Simulation summary

We ran HISS on Fr2RbLuF6 [Fm-3m] and found that its calculated largest gap near E_F is 8.613 eV and its calculated ε(lowest unoccupied) − ε(highest occupied) is 8.613 eV.

We ran HISS on KMoPO5Cl [P4/nmm] (remark: doubtful) and found that its calculated largest gap near E_F is 3.653 eV.

We ran DD-RSH-CAM on a neutral missing rubidium atom in ordered Cs0.25Rb0.25K0.5Cl [P2/m] (32-atom cell) (remark: doubtful: the run may have ended in a false, metastable or unconverged electronic or spin state) and found that its calculated largest gap near E_F is 7.165 eV and its calculated ε(lowest unoccupied) − ε(highest occupied) is 0.000 eV.

We ran r2SCAN+rVV10 on an iron-on-lead substitution (site 2 of 2) in Pb3O4 [Pbam] (1 in 12) (remark: doubtful: it relaxed to a cell whose proportions differ from the given one's by over 8%) and found that its calculated largest gap near E_F is 0.463 eV and its calculated ε(lowest unoccupied) − ε(highest occupied) is 0.199 eV. In experiments on undoped Pb3O4 (red lead, P42/mbc), the band gap is 2.25 eV.

When Sn2Ge2AsO7 [Cm] (far pair) is calculated with HSE12, the calculated largest gap near E_F is 1.271 eV, the calculated ε(lowest unoccupied) − ε(highest occupied) is 1.271 eV, the cell spin magnetic moment is 2 Bohr magnetons and the highest spin magnetic moment among all atomic sites is 0.485 Bohr magnetons.

When MgNb2S4 [Pnnm] is calculated with r²SCAN, the calculated largest gap near E_F is 0.623 eV and the calculated ε(lowest unoccupied) − ε(highest occupied) is 0.623 eV.

We ran HSE06 on Ge11C [C2] and found that its calculated largest gap near E_F is 0.546 eV and its calculated ε(lowest unoccupied) − ε(highest occupied) is 0.546 eV.

We ran HSE12 on a neutral missing sulfur atom (next to 2 Cu and 2 Pt) in PtCuPS2 [Cmc2_1] (30-atom cell) and found that its calculated largest gap near E_F is 0.515 eV and its calculated ε(lowest unoccupied) − ε(highest occupied) is 0.515 eV.

We ran HSE06 on a bismuth-on-sulfur substitution in ordered Mg0.25Zn0.75S [P-43m] (1 in 16) (remark: doubtful) and found that its calculated largest gap near E_F is 1.134 eV. Experiment gives Mg0.25Zn0.75S (alloy, P63mc) a band gap of 3.95 eV (film, 300 K, optical transmission).

When a neutral missing oxygen atom (site 3 of 4) in Zn2SnSi2O8 [C2/m] (26-atom cell) is calculated with HISS, the calculated largest gap near E_F is 3.926 eV and the calculated ε(lowest unoccupied) − ε(highest occupied) is 3.926 eV.

We ran EV93 on a bromine-on-sulfur substitution (site 2 of 3) in In2S3 [Pbam] (1 in 24) and found that its calculated largest gap near E_F is 1.748 eV and its calculated ε(lowest unoccupied) − ε(highest occupied) is 0.000 eV. In the lab, undoped In2S3 (beta, tetragonal, I41/amd) shows a band gap of 2.0 eV (single crystal, optical absorption).

When ordered Hg0.5Zn0.5Te [Pna2_1] is calculated with HSEsol, the calculated largest gap near E_F is 0.901 eV and the calculated ε(lowest unoccupied) − ε(highest occupied) is 0.901 eV.

We ran BEEF-vdW on PbTiO3 [P2_1/m] and found that its calculated largest gap near E_F is 3.190 eV and its calculated ε(lowest unoccupied) − ε(highest occupied) is 3.190 eV.

When Bi substituting for Se (site 2 of 5) in ZrPt4S5Se5 [Cm] (10% Bi) is calculated with r2SCAN+D3(BJ), the calculated largest gap near E_F is 0.330 eV and the calculated ε(lowest unoccupied) − ε(highest occupied) is 0.000 eV.

When Ga substituting for Mg in MgCd3SSe3 [Cm] (1 in 4) is calculated with r2SCAN+rVV10, the calculated largest gap near E_F is 1.182 eV and the calculated ε(lowest unoccupied) − ε(highest occupied) is 0.000 eV.

We ran PBEsol on Se substituting for O (site 4 of 4) in La2ZnO4 [P-1] (1 in 16) and found that its calculated largest gap near E_F is 2.764 eV and its calculated ε(lowest unoccupied) − ε(highest occupied) is 2.764 eV.